First-principles data

We ran SevenNet-l3i5 (machine-learned potential) on rhombohedral ScInO3 (11-20) in R3c (film thickness 5.4 Å) and found that its surface energy γ is 1.22 J/m2.
When NiAs-type CrTe is calculated with PBEsol, the mean density of states in a window of roughly ±0.4 eV centred on E_F is 0.524 states/eV per atom, the spin polarisation in the vicinity of the Fermi level is 55.03 % and the maximum spin magnetic moment on a single atom is 3.995 Bohr magnetons. When it is measured, the ordered moment is 2.45 μB (NiAs type, for Cr).
When a two-dimensional structure of hexagonal GaS in P63mc (thickness of 2 layers) is calculated with LDA, the ionisation energy is 5.91 eV. In the lab, GaS (P63/mmc) shows an ionisation energy of 6.5 eV.
When a two-dimensional structure of Sn5GeS3Se3 is calculated with HSE06 (remark: doubtful: the step to a band edge, which was taken from another method's bands, may not hold here), the EA is 3.13 eV.
When a neutral S(W) center in a sheet of WS2 (supercell size: 36 atoms) is calculated with PBEsol, the ionisation energy is 5.30 eV.
When L10 AgAu in P4/mmm is calculated with LDA, the mean density of states in a window of roughly ±0.4 eV centred on E_F is 0.279 states/eV per atom.
When a neutral V(C) center (site 2 of 5) in trigonal SnSi4C5 in P3m1 (relative to the pure elements, supercell of 40 atoms) is calculated with PET-OMat-S (machine-learned potential), the E_form is 3.43 eV.
We ran r2SCAN on SnPbSi4C2Ge4 in Cm and found that its mean density of states in a window of roughly ±0.4 eV centred on E_F is 0.146 states/eV per atom.
We ran optB86b-vdW on tetragonal InBiGaAlSb4 in I-4 and found that its E_form is 0.06 eV per atom.
When monoclinic Cs6InAs3 (010) in P21/m (film thickness 6.5 Å) is calculated with HSE06@PBE, the ionisation energy is 2.12 eV.
When trigonal CdAs2O6 in P-31m is calculated with PBEsol, the atomic volume is 11.2 Å³/atom. In experiments on it, the volume is 10.91 Å³/atom (293 K, diffraction).
When monoclinic GeP in C2/m is calculated with PBE+D3(BJ), the directional harmonic mean hole mass ⟨1/m_h*⟩⁻¹ is 0.173 m0.
When a neutral V(Bi) center in rock-salt YBi (supercell size: 32 atoms) is calculated with PBE, the mean outward displacement of first-shell atoms from the defect site is 0.018 Å and the maximum host-atom displacement is 0.021 Å.
We ran PBE on a neutral V(C) center (next to 3 Hf and 2 Ta) in hexagonal TaHfC2 in P-6m2 (relative to the pure elements, supercell of 32 atoms) (remark: doubtful) and found that its E_form is 1.83 eV.
When a neutral V(Si) center (next to 3 Mo, 5 Si and 2 W) in orthorhombic WMoSi4 in Cmmm (supercell size: 48 atoms) is calculated with LDA, the mean outward displacement of first-shell atoms from the defect site is -0.036 Å and the maximum host-atom displacement is 0.138 Å.
We ran PBE+D3(BJ) on monoclinic Mo4SeS7 in Cm and found that its lattice parameter a is 24.95 Å, its lattice parameter b is 3.164 Å and its length of lattice vector c is 5.477 Å.
When monoclinic SnGe9 in Cm is calculated with PBEsol, the lattice parameter a is 7.062 Å, the lattice parameter b is 4.078 Å and the length of lattice vector c is 16.84 Å.
When a Zn(Cu) center (site 1 of 3) in tetragonal Cu10Hg2Sb4S13 in I-42m (sublattice concentration 1/10) is calculated with PET-OMAD-S (machine-learned potential), the energy of substitution is -0.61 eV.
When monoclinic In2SbBi (010) in P21/m (film thickness 4.8 Å) is calculated with LDA (remark: doubtful: it includes the strain energy of another functional's geometry), the surface energy γ is 0.48 J/m2.
When tetragonal SrNi2Ge2 (101) in I4/mmm (film thickness 3.8 Å) is calculated with PBEsol, the mean density of states in a window of roughly ±0.2 eV centred on E_F is 0.638 states/eV per atom.
We ran LDA on TiP in P63/mmc and found that its mean density of states in a window of roughly ±0.2 eV centred on E_F is 0.358 states/eV per atom.
We ran PBE on cubic BAs (110) in F-43m (film thickness 15.2 Å) and found that its surface energy γ is 1.44 J/m2.
We ran r2SCAN on D0a MoNi3 (100) (film thickness 8.4 Å) and found that its mean density of states in a window of roughly ±0.2 eV centred on E_F is 0.831 states/eV per atom.
We ran PBE on 4H-SiC in P63mc and found that its lattice parameter a is 3.093 Å and its length of lattice vector c is 10.12 Å. In the lab, it shows a = 3.08 Å (4H, may contain about 1 at% Al, X-ray diffraction).
When monoclinic PdNiGeSi (001) in P21 (film thickness 5.6 Å) is calculated with r2SCAN+rVV10, the work function Φ is 4.73 eV.
When tetragonal SnGeO4 in I41md is calculated with PBE, the lattice parameter a is 6.617 Å and the length of lattice vector c is 6.150 Å.
We ran revPBE on hcp Ag (10-10) (film thickness 14.9 Å) (remark: doubtful) and found that its mean density of states in a window of roughly ±0.2 eV centred on E_F is 0.267 states/eV per atom.
When a sheet of PtS2 in P-3m1 (1 layer) is calculated with LDA, the EA is 4.77 eV.
We ran PET-OMat-S (machine-learned potential) on monoclinic HfPt2Se5Te (010) in Cm (film thickness 5.6 Å) and found that its surface energy γ is 0.64 J/m2.
We ran PBEsol on delta1-MoN (11-20) (film thickness 4.3 Å) and found that its mean density of states in a window of roughly ±0.2 eV centred on E_F is 0.718 states/eV per atom.
We ran r2SCAN on a neutral Mn(Sb) center in tetragonal CuMnSb in I-4m2 (relative to the pure elements, supercell of 24 atoms) (remark: doubtful: it includes the strain energy of another functional's geometry) and found that its E_form is 1.41 eV.
When a Zn(Li) center in hcp Li (sublattice concentration 1/36) is calculated with PBE, the lattice parameter a is 3.038 Å, the length of lattice vector c is 4.949 Å, the average distance from the dopant site to its 12 nearest neighbors is 2.941 Å and the per-atom volume change ΔV/V_0 is -2.572 %.